First-principles data

Crystal	Space group	System	Method	Remark	Result	measured
GaIn<sub>2</sub>Sb<sub>2</sub>As	P3m1	-	DFT (PBEsol)	-	B<sub>0</sub> 49 GPa	-
CdHg3Zn2Se6	P1	-	r2SCAN meta-GGA	-	avg. distance from Hg to its 4 NNs 2.670 Å	-
Ba2ZnWO6	Fm-3m	+2.4% biaxial strain in the (110) plane	r2SCAN meta-GGA	-	E<sub>strain</sub> 12.19 meV atom⁻¹; mean in-plane stress σ<sub>∥</sub> (positive = tensile) 5.838 GPa	-
orthorhombic tungsten monoboride	-	+1.2% [010] uniaxial strain	HISS	-	DOS within ~0.2 eV of E<sub>F</sub> 0.312 states/eV per atom; average electron speed at the Fermi level 8.025 10⁵ m/s; E<sub>strain</sub> 2.125 meV atom⁻¹; longitudinal stress in uniaxial tension (+) or compression (−) 5.096 GPa	-
SnCu<sub>3</sub>	P6<sub>3</sub>/mmc	(0001) in-plane biaxial strain of -1%	PET-OMAD-S (machine-learned potential)	-	mean atomic volume 14 A^3/atom	unstrained SnCu3 (Cmcm): volume = 14.28 Å³/atom (293 K, diffraction)
half-Heusler titanium cobalt antimonide	-	-	DFT (PBEsol)	-	mean atomic volume 16 A^3/atom	-
SbNS<sub>2</sub>Cl<sub>6</sub>	Immm	external pressure of 0.5 GPa	r2SCAN+D3(BJ)	without LO-TO splitting	highest-frequency Γ mode without LO–TO splitting 1552 cm^-1	-
Al2S2IBr	Cm	-	DFT (PBEsol)	doubtful: it includes the strain energy of another functional's geometry	formation energy from the elements -1.1 eV atom⁻¹	-
Cu<sub>3</sub>Pt<sub>4</sub>	R3	-	HSE06 hybrid DFT	-	mean atomic volume 14 A^3/atom	-
ZnCaRb<sub>2</sub>F<sub>6</sub>	Fm-3m	-	AM05	-	mean clamped-ion dielectric constant 2.305; directionally averaged long-wavelength refractive index 1.518; birefringence Δn (n<sub>e</sub> − n<sub>o</sub>) 0.000	-
Cu3Au-type Pt<sub>3</sub>V	-	+2% [111] uniaxial strain	PET-OMat-S (machine-learned potential)	without LO-TO splitting	highest-frequency Γ mode without LO–TO splitting 177 cm^-1	-
Ga<sub>2</sub>Gd<sub>6</sub>CO	Fm-3m	-	MACE-MPA-0 (machine-learned potential)	doubtful: the cell and its end members may not have kept one structure	mixing energy relative to Gd<sub>3</sub>GaO and Gd<sub>3</sub>GaC in the Pm-3m structure -42.78 meV atom⁻¹	-
Heusler SnRu<sub>2</sub>Ti	-	-	DFT-LDA	-	wavenumber of the lowest-lying optical phonon at the Brillouin zone centre (negative if imaginary) 214.2 cm^-1	-
Mo2NiRh	Cmmm	-	DFT (PBEsol)	-	B<sub>0</sub> 279 GPa	-
RbCl<sub>2</sub>F	P4/mmm	+1% uniaxial deformation along [100], cell otherwise fixed	HSE06 hybrid DFT	-	theoretical energy gap 4.2 eV	-
Sn3Ge3Pb2	R3m	-	PET-OMAD-S (machine-learned potential)	without LO-TO splitting	highest-frequency Γ mode without LO–TO splitting 230 cm^-1	-
In<sub>4</sub>Ca<sub>2</sub>SO<sub>7</sub>	R3m	-	r2SCAN meta-GGA	-	mass per unit volume 5.383 g/cc; mean nearest-neighbour distance 2.228 Å; cell parameter a 6.687 Å; c 16.33 Å; avg. distance from O to its 4 NNs 2.226 Å; avg. distance from S to its 4 NNs 2.545 Å	-
ordered Mg<sub>0.8</sub>Zn<sub>0.2</sub>O	R-3m	external pressure of 3 GPa	HSE06 hybrid DFT	-	theoretical energy gap 5.4 eV	-
Ga<sub>4</sub>NAs<sub>2</sub>Sb	I-42m	-	DFT (PBEsol)	-	elastic stiffness c33 116.0 GPa; elastic stiffness c44 61.85 GPa; VRH Poisson's ratio 0.260; longitudinal sound speed in the polycrystalline material 4.956 km/s; polycrystalline transverse sound velocity 2.822 km/s; θ<sub>D</sub> from elastic constants 342.6 K	-
InGa3P2As2	P-4m2	-	r2SCAN meta-GGA	-	mean atomic volume 23 A^3/atom	-
AuAlSeS	P-1	-	r2SCAN meta-GGA	-	orientationally averaged effective hole mass (harmonic average) 0.418 m₀; Γ-point frequency of the computational cell's topmost phonon branch 415.6 cm^-1; mixing energy relative to AuAlS<sub>2</sub> and AuAlSe<sub>2</sub> in the C2/c structure 16.58 meV atom⁻¹	-
Nb<sub>3</sub>W<sub>5</sub>	P-4m2	-	r2SCAN meta-GGA	-	formation energy from the elements 0.2 eV atom⁻¹	-
Sc2HfRu2	P-3m1	-	HSE06 hybrid DFT	-	elastic stiffness c33 130.6 GPa; elastic stiffness c44 55.56 GPa; VRH Poisson's ratio 0.369; longitudinal sound speed in the polycrystalline material 4.581 km/s; polycrystalline transverse sound velocity 2.085 km/s; θ<sub>D</sub> from elastic constants 260.4 K	-
B<sub>7</sub>NP<sub>6</sub>	I-4m2	-	evGW0@r2SCAN	-	theoretical energy gap 1.3 eV	-
Cu<sub>2</sub>Pt<sub>5</sub>Pd	I4/mmm	-	HSE06 hybrid DFT	doubtful	DOS within ~0.4 eV of E<sub>F</sub> 0.571 states/eV per atom	-
Sn<sub>3</sub>PdAu<sub>4</sub>	Pmm2	-	PET-MAD-S 1.6 (machine-learned potential)	-	formation energy from the elements 0.0 eV atom⁻¹	-
SnCs<sub>2</sub>H<sub>6</sub>	P-3m1	-	HSE06 hybrid DFT	-	θ<sub>D</sub> from elastic constants 183.0 K	-
Ru<sub>3</sub>Nb<sub>2</sub>Sc	P4/mmm	-	r2SCAN meta-GGA	-	formation energy from the elements -0.5 eV atom⁻¹	-
RbCsSbF<sub>5</sub>	Amm2	(100) in-plane biaxial strain of +0.8%	r2SCAN meta-GGA	-	wavenumber of the lowest-lying optical phonon at the Brillouin zone centre (negative if imaginary) 27.04 cm^-1; mean clamped-ion dielectric constant 2.347; directionally averaged long-wavelength refractive index 1.532	-
Nb<sub>2</sub>LiNaS<sub>4</sub>	P-3m1	-	optB88-vdW	without LO-TO splitting	highest-frequency Γ mode without LO–TO splitting 443 cm^-1	-
wurtzite beryllium telluride	-	+1.5% biaxial strain in (11-20), no Poisson relaxation	DFT (PBEsol)	-	theoretical energy gap 2.1 eV	unstrained BeTe (zinc blende, F-43m): band gap = 2.8 eV (300 K, indirect, optical reflection)
B<sub>2</sub>PSb	R3m	external pressure of 8 GPa	PET-OMAD-S (machine-learned potential)	-	mean atomic volume 14 A^3/atom	-